Simulation summary

When Ca2ScTaO6 (#25) is calculated with PBE (remark: doubtful), the hole effective mass mh* harmonically averaged over directions is 1.603 mₑ.
We ran PBEsol on Fe3PtNi (#99) (uniaxial [001] strain of +2.4%) (remark: doubtful) and found that its electronic density of states near the Fermi level (within about 0.2 eV) is 0.798 states/eV per atom, its spin polarisation near the Fermi level is -44.27 % and its ΔE vs. the undeformed cell is 2.666 meV atom⁻¹.
When CuPt-ordered InGaAs2 (R3m) (-0.5% biaxial strain in the (0001) plane) is calculated with PBE, the cell parameter a is 4.200 Å, the cell length c is 20.79 Å, the calculated density is 5.247 g/cm3, the mean nearest-neighbour distance is 2.533 Å, the shortest Ga nearest-neighbour distance is 2.483 Å and the distance from Ga to its farthest first-shell neighbor is 2.547 Å.
We ran PBEsol+SOC on InTe3 (R3m) (remark: doubtful: it includes the strain energy of another functional's geometry) and found that its formation energy per atom is -0.02 eV per atom.
When PdPb2 (I4/mcm) (-1% biaxial strain in the (001) plane) is calculated with LDA, the electronic density of states near the Fermi level (within about 0.2 eV) is 0.508 states/eV per atom.
When Mg3Al (#194) is calculated with PET-OMAD-S (machine-learned potential), the formation energy per atom is 0.01 eV per atom.
We ran r2SCAN on Cs2GeI6 (Fm-3m) and found that its calculated energy band gap is 0.00 eV.
We ran MACE-MPA-0 (machine-learned potential) on Ru2IrNi2Al5 (#99) and found that its average volume per atom is 13.0 Å3/atom.
When a 2D sheet of Sb2SeTe2 (uniaxial ε = +1% along the shortest lattice translation) is calculated with PBE, the mean nearest-neighbour distance is 3.007 Å, the out-of-plane distance between the outermost atoms is 7.069 Å, the shortest Te nearest-neighbour distance is 3.000 Å, the distance from Te to its farthest first-shell neighbor is 3.007 Å and the in-plane transverse strain is -0.217 %.
When VTaO4 (#65) is calculated with PBE, the spin polarisation near the Fermi level is 94.60 % and the largest single-site spin moment (m_max) is 1.755 μ_B.
We ran PET-OMat-S (machine-learned potential) on CuCd (#221) (biaxial ε∥ = +0.5%, (001) plane) (remark: without LO-TO splitting) and found that its top zone-centre optical mode is 155 cm^-1.
We ran HSE06 on oldhamite (CaS) (biaxial ε∥ = -1.2%, (111) plane) and found that its calculated direct band gap is 4.268 eV. Experimentally, unstrained CaS (Fm-3m) has a smallest direct gap of 5.3 eV.
We ran PET-OMAD-S+D3(BJ) (machine-learned potential) on AlSc2In2N5 (#160) and found that its bulk modulus is 213 GPa.
We ran LDA on NiCu2Al (P2/m) and found that its electronic density of states near the Fermi level (within about 0.2 eV) is 0.446 states/eV per atom and its ⟨vF⟩ is 5.406 10⁵ m/s.
We ran HSE06 on WMoSe4 (#187) (+3.6% equibiaxial strain in (0001), other strain components zero) and found that its calculated direct band gap is 1.452 eV. When unstrained WMoSe4 (alloy, P63/mmc) is measured, the smallest direct gap is 1.56 eV (optical absorption at room temperature).
When Zn4GeSi3N8 (#81) (biaxial ε∥ = -0.8%, (110) plane) is calculated with r2SCAN, the calculated direct band gap is 3.522 eV.